{"formula": "ScGaO3", "sg": "R32", "xc": "LDA (VWN)", "theoretical bandgap [eV]": 3.85}
{"formula": "ordered Mg0.25Zn0.75Se", "sg": "P-4m2", "case": "on the lattice of MgZn3S4", "xc": "PBEsol0", "theoretical bandgap [eV]": 3.83}
{"formula": "rutile SnO2", "sg": "P4_2/mnm", "case": "+3.6% uniaxial strain along [001]", "measured": "unstrained SnO2 (tetragonal, P42/mnm): band gap = 3.6 eV", "xc": "mBEEF", "theoretical bandgap [eV]": 1.37}
{"formula": "Au2AgSn", "sg": "P4/mmm", "xc": "WC", "theoretical bandgap [eV]": 0.00}
{"formula": "Ba2MoCuN", "sg": "P4/mmm", "xc": "PBEsol+SOC", "theoretical bandgap [eV]": 0.00}
{"formula": "In3AlSb3As", "sg": "Cm", "xc": "WC", "theoretical bandgap [eV]": 0.00}
{"formula": "Al4C2SSe", "sg": "I-4", "case": "+3.6% shear strain between [100] and [001]", "xc": "evGW0@r2SCAN", "theoretical bandgap [eV]": 2.48}
{"formula": "MgTiCuZn", "sg": "F-43m", "case": "at 20 GPa", "xc": "HSE06", "theoretical bandgap [eV]": 0.00}
{"formula": "Mg3NSb", "sg": "Pm-3m", "case": "+1.6% biaxial strain in the (001) plane", "measured": "Mg3NSb (Pm-3m): smallest direct gap = 1.3 eV (film, 295 K, optical absorption onset)", "xc": "r2SCAN", "theoretical bandgap [eV]": 1.08}
{"formula": "Lu6WS12", "sg": "R-3", "xc": "PBEsol", "theoretical bandgap [eV]": 0.46}
{"formula": "LiScI4", "sg": "P2/m", "xc": "HSE06+D3", "theoretical bandgap [eV]": 2.59}
{"formula": "Sn2PtSe6", "sg": "P-31m", "xc": "HSE06", "theoretical bandgap [eV]": 1.50}